According to MACE-MPA-0 (machine-learned potential), LiAu$_{5}$ [P2/m, monoclinic] has a bulk modulus of 110 GPa.
According to DFT-PBEsol, TaAg2Al5 [I4/mmm] has a volume of 16.1 Å³ per atom.
According to vdW-DF-C09, Cd$_{2}$Pb$_{4}$I$_{11}$Br [Pm, monoclinic] has an electron effective mass of 0.68 electron masses.
Measurements on unstrained GdNi4In (F-43m) find a saturation moment per atom of 1.15 μB (powder, 2 K, SQUID magnetometry). According to DFT-PBEsol, GdNi$_{4}$In [F-43m, cubic] (cell parameters taken from UNi$_{4}$In) has a magnetic moment of 1.16 μB per atom.
According to SevenNet-l3i5 (machine-learned potential), CaTiP2O8 [C2/m] (+2.4% biaxial strain in the (100) plane) has an energy relative to the unstrained cell of 7.411 meV/atom and a mean in-plane stress, positive in tension of 3.710 GPa.
According to DFT-r2SCAN, CoCuAl2 [I4/mmm] (-1% uniaxial strain along [110]) has a mean transverse strain of 0.373 %.
Experimentally, Na3TaF8 (C2/c) has a volume of 12.42 Å³/atom (diffraction). At the DFT-PBEsol level, Na3TaF8 [C2/c] shows a volume of 12.4 Å³ per atom.
At the DFT-r2SCAN level, Mg$_{5}$PdIn$_{2}$ [I4/mmm, tetragonal] (biaxial ε$_{∥}$ = -1%, (001) plane) shows a strain normal to the (001) plane of 1.077 %.
At the LAK level, Ni$_{9}$In$_{2}$GaN$_{3}$ [P-3m1, trigonal] shows a density of states within about 0.4 eV of the Fermi level of 0.372 states/eV per atom.
According to PET-OMat-S (machine-learned potential), TiNbCo$_{2}$Cu [P4$_{2}$/mnm, tetragonal] has a volume of 13.8 Å³ per atom.
According to DFT-PBEsol, Ti$_{3}$Pt$_{3}$GeSi$_{2}$ [Imm2, orthorhombic] has an onset of strong absorption (10 per μm) of 1.843 eV, a reflectance at 589 nm of 62.16 %, a refractive index at 589 nm of 7.184, an extinction coefficient at 589 nm of 2.995, a refractive index at 193 nm of 1.696 and an extinction coefficient at 193 nm of 2.722.
According to DFT (LDA), Ni$_{7}$Au$_{2}$ [P-31m, trigonal] has a density of states within about 0.2 eV of the Fermi level of 1.766 states/eV per atom, a spin polarisation near the Fermi level of -78.69 % and a largest spin moment on one atom of 0.586 μB.
At the DFT-r2SCAN level, Ag$_{2}$InF$_{5}$ [Cmcm, orthorhombic] shows a longest distance from F to its first shell of neighbours of 2.418 Å.
According to GFN1-xTB (tight binding), Pt$_{7}$Pb [Fm-3m, cubic] (biaxial ε$_{∥}$ = +1%, (110) plane) has an energy relative to the unstrained cell of 0.881 meV/atom and a mean in-plane stress, positive in tension of 1.038 GPa.
According to DFT-r2SCAN, LaCsSeTe [R3m] has an elastic constant C13 of 18.71 GPa, an elastic constant C33 of 50.43 GPa, an elastic constant C44 of 17.57 GPa, a Poisson's ratio (Hill average) of 0.264, a longitudinal speed of sound in a polycrystal of 3.226 km/s and a transverse speed of sound in a polycrystal of 1.828 km/s.
At the MACE-MPA-0 (machine-learned potential) level, MgLa$_{3}$O [Pm-3m, cubic] (-2% [001] uniaxial strain) shows an energy relative to the unstrained cell of 2.034 meV/atom and a uniaxial stress, positive in tension of -1.219 GPa.
According to PET-OMAD-S (machine-learned potential), PbSi$_{4}$ [Imm2, orthorhombic] (cell parameters taken from SnSi$_{4}$) has a shear modulus (Hill average) of 34.79 GPa, a Young's modulus (Hill average) of 90.98 GPa, a Poisson's ratio (Hill average) of 0.307, a longitudinal speed of sound in a polycrystal of 5.148 km/s, a transverse speed of sound in a polycrystal of 2.715 km/s and an elastic Debye temperature of 320.2 K.
At the HSE03 level, TaPtSi [F-43m, cubic] (remark: doubtful: it includes the strain energy of another functional's geometry) shows an energy relative to the Pnma structure of 441.7 meV/atom.
According to r²SCAN+D3(BJ), V$_{5}$S$_{4}$Se$_{6}$ [P3m1, trigonal] (-1.2% [1-100] uniaxial strain) has a lattice constant a of 3.237 Å, a lattice constant c of 30.25 Å, a density of 5.145 g/cm³, a mean distance to the nearest neighbour of 2.388 Å, a shortest distance from Se to its first shell of neighbours of 2.446 Å and a longest distance from Se to its first shell of neighbours of 2.478 Å.
At the r²SCAN+D3(BJ) level, C$_{6}$H$_{6}$S$_{6}$ [P2$_{1}$/c, monoclinic] shows an electron effective mass of 1.49 electron masses.
At the DFT-r2SCAN level, K$_{2}$TeBrCl$_{5}$ [I4mm, tetragonal] (-2.4% [100] uniaxial strain) shows a lattice constant c of 10.52 Å, a density of 2.854 g/cm³, a mean distance to the nearest neighbour of 2.781 Å, a shortest distance from Br to its first shell of neighbours of 2.696 Å, a longest distance from Br to its first shell of neighbours of 2.696 Å and a mean transverse strain of 0.682 %.
At the HISS level, CeRu2BP [Cmcm] shows a density of states within about 0.2 eV of the Fermi level of 0.381 states/eV per atom.
According to HSE06+D3, C$_{4}$Cl$_{3}$CoO$_{4}$Si [R3, rhombohedral] (at 3 GPa) has a volume of 16.4 Å³ per atom.
At the DFT-HSE06 level, AuAsS4 [C2/c] shows a calculated band gap of 1.73 eV.